First-principles data

compound  space group  method  remark  result  measured
Ga2Te5  Cc  r2SCAN+rVV10  -  hydrostatic pressure coefficient of the energy gap -39.6 meV/GPa; calculated ∂Eg/∂(ln V) 0.74 eV; bulk modulus 18.6 GPa  -
Rb2CoCl4  Pnma  r2SCAN+U+rVV10  -  hydrostatic pressure coefficient of the energy gap -68.2 meV/GPa; calculated ∂Eg/∂(ln V) 1.10 eV; calculated change in the smallest direct energy gap per unit volumetric strain 1.00 eV; relative change in magnetic moment per unit volumetric strain, (dM/M)/(dV/V) 0.00; bulk modulus 16.1 GPa  -
FeNb2O6  Pbcn  r2SCAN+U  -  hydrostatic pressure coefficient of the energy gap -31.9 meV/GPa; calculated ∂Eg/∂(ln V) 5.01 eV; calculated change in the smallest direct energy gap per unit volumetric strain 4.92 eV; relative change in magnetic moment per unit volumetric strain, (dM/M)/(dV/V) 0.00; bulk modulus 157 GPa  -
CdBeSe2  Pna2_1  DFT-r2SCAN  -  hydrostatic pressure coefficient of the energy gap 55.2 meV/GPa; calculated ∂Eg/∂(ln V) -3.51 eV; calculated change in the smallest direct energy gap per unit volumetric strain -3.51 eV; bulk modulus 63.6 GPa  -
Rb3(O2)2F  Immm  DFT-r2SCAN  -  hydrostatic pressure coefficient of the energy gap -32.8 meV/GPa; calculated ∂Eg/∂(ln V) 0.78 eV; calculated change in the smallest direct energy gap per unit volumetric strain 0.96 eV; relative change in magnetic moment per unit volumetric strain, (dM/M)/(dV/V) 0.05; bulk modulus 23.6 GPa  -
Sr2Cu(AsO4)2  C2/m  DFT-r2SCAN  -  hydrostatic pressure coefficient of the energy gap 3.2 meV/GPa; calculated ∂Eg/∂(ln V) -0.20 eV; calculated change in the smallest direct energy gap per unit volumetric strain -0.49 eV; relative change in magnetic moment per unit volumetric strain, (dM/M)/(dV/V) 0.07; bulk modulus 61.0 GPa  -
BaCr(BO3)2  P-1  r2SCAN+U  -  hydrostatic pressure coefficient of the energy gap -13.5 meV/GPa; calculated ∂Eg/∂(ln V) 1.16 eV; calculated change in the smallest direct energy gap per unit volumetric strain 0.27 eV; relative change in magnetic moment per unit volumetric strain, (dM/M)/(dV/V) 0.58; bulk modulus 85.6 GPa  -
Ba2CrSbO6  Fm-3m  r2SCAN+U  -  hydrostatic pressure coefficient of the energy gap 19.4 meV/GPa; calculated ∂Eg/∂(ln V) -3.13 eV; calculated change in the smallest direct energy gap per unit volumetric strain -3.13 eV; relative change in magnetic moment per unit volumetric strain, (dM/M)/(dV/V) 0.17; bulk modulus 162 GPa  -
Ga2SiF6  Pnnm  DFT-r2SCAN  -  hydrostatic pressure coefficient of the energy gap -117 meV/GPa; calculated ∂Eg/∂(ln V) 1.54 eV; calculated change in the smallest direct energy gap per unit volumetric strain 1.36 eV; bulk modulus 13.1 GPa  -
SrBiTaO6  P-31c  DFT-r2SCAN  -  hydrostatic pressure coefficient of the energy gap 28.9 meV/GPa; calculated ∂Eg/∂(ln V) -2.24 eV; calculated change in the smallest direct energy gap per unit volumetric strain -2.70 eV; bulk modulus 77.7 GPa  -
Ce(SO4)(OH)  P21/c  r2SCAN+U  -  hydrostatic pressure coefficient of the energy gap -7.6 meV/GPa; calculated ∂Eg/∂(ln V) 0.63 eV; calculated change in the smallest direct energy gap per unit volumetric strain 0.54 eV; relative change in magnetic moment per unit volumetric strain, (dM/M)/(dV/V) 0.01; bulk modulus 82.4 GPa  -
Bi2Ga2Cr2O9  Pbam  r2SCAN+U  -  hydrostatic pressure coefficient of the energy gap -35.5 meV/GPa; calculated ∂Eg/∂(ln V) 3.72 eV; calculated change in the smallest direct energy gap per unit volumetric strain 3.37 eV; relative change in magnetic moment per unit volumetric strain, (dM/M)/(dV/V) 0.11; bulk modulus 105 GPa  -
S  P2_12_12_1  r2SCAN+rVV10  -  hydrostatic pressure coefficient of the energy gap -169 meV/GPa; calculated ∂Eg/∂(ln V) 1.63 eV; calculated change in the smallest direct energy gap per unit volumetric strain 0.90 eV; bulk modulus 9.6 GPa  S (orthorhombic, Fddd): pressure slope of the gap = -74 meV/GPa (298 K, indirect gap, up to 25 GPa, optical absorption), bulk modulus = 7.7 GPa
KAlP4O12  C2/m  DFT-r2SCAN  -  hydrostatic pressure coefficient of the energy gap 32.2 meV/GPa; calculated ∂Eg/∂(ln V) -1.63 eV; calculated change in the smallest direct energy gap per unit volumetric strain -1.63 eV; bulk modulus 50.7 GPa  -
LiBa4CuO4(CO3)2  I-42m  DFT-r2SCAN  -  hydrostatic pressure coefficient of the energy gap 19.1 meV/GPa; calculated ∂Eg/∂(ln V) -1.47 eV; calculated change in the smallest direct energy gap per unit volumetric strain -1.60 eV; bulk modulus 76.8 GPa  -
BaCa(CO3)2  P321  DFT-r2SCAN  -  hydrostatic pressure coefficient of the energy gap 0.5 meV/GPa; calculated ∂Eg/∂(ln V) -0.03 eV; calculated change in the smallest direct energy gap per unit volumetric strain -0.09 eV; bulk modulus 63.5 GPa  bulk modulus = 60 GPa (alstonite, earlier experiment)
BiS2  C2/m  r2SCAN+rVV10  -  hydrostatic pressure coefficient of the energy gap -34.7 meV/GPa; calculated ∂Eg/∂(ln V) 1.15 eV; calculated change in the smallest direct energy gap per unit volumetric strain 0.44 eV; bulk modulus 33.1 GPa  bulk modulus = 35.5 GPa (monoclinic high-pressure phase, powder XRD in diamond anvil cell)
MgHg3S4  P-43m  r2SCAN+rVV10  -  hydrostatic pressure coefficient of the energy gap 37.1 meV/GPa; calculated ∂Eg/∂(ln V) -2.28 eV; calculated change in the smallest direct energy gap per unit volumetric strain -2.28 eV; bulk modulus 61.5 GPa  -
Ba3In2F12  P4/mbm  DFT-r2SCAN  -  hydrostatic pressure coefficient of the energy gap 54.5 meV/GPa; calculated ∂Eg/∂(ln V) -3.56 eV; calculated change in the smallest direct energy gap per unit volumetric strain -3.56 eV; bulk modulus 65.4 GPa  -
CaSc2MoO6  P1  r2SCAN+U  -  hydrostatic pressure coefficient of the energy gap -4.8 meV/GPa; calculated ∂Eg/∂(ln V) 0.79 eV; calculated change in the smallest direct energy gap per unit volumetric strain 0.72 eV; relative change in magnetic moment per unit volumetric strain, (dM/M)/(dV/V) 0.15; bulk modulus 164 GPa  -
Sr4Rh2HfO9  P321  DFT-r2SCAN  -  hydrostatic pressure coefficient of the energy gap 9.5 meV/GPa; calculated ∂Eg/∂(ln V) -1.05 eV; calculated change in the smallest direct energy gap per unit volumetric strain -0.98 eV; bulk modulus 110 GPa  -
PbEr2S4  Pnma  DFT-r2SCAN  4f levels left out  hydrostatic pressure coefficient of the energy gap -12.2 meV/GPa; calculated ∂Eg/∂(ln V) 0.73 eV; calculated change in the smallest direct energy gap per unit volumetric strain 2.00 eV; bulk modulus 59.7 GPa  -
Sr2ZnIrO6  I4/m  DFT-r2SCAN  -  hydrostatic pressure coefficient of the energy gap -5.7 meV/GPa; calculated ∂Eg/∂(ln V) 0.85 eV; calculated change in the smallest direct energy gap per unit volumetric strain 1.08 eV; relative change in magnetic moment per unit volumetric strain, (dM/M)/(dV/V) 0.12; bulk modulus 149 GPa  -
Mg2GeS4  I-42m  DFT-r2SCAN  -  hydrostatic pressure coefficient of the energy gap 9.0 meV/GPa; calculated ∂Eg/∂(ln V) -0.33 eV; calculated change in the smallest direct energy gap per unit volumetric strain -1.82 eV; bulk modulus 36.2 GPa  -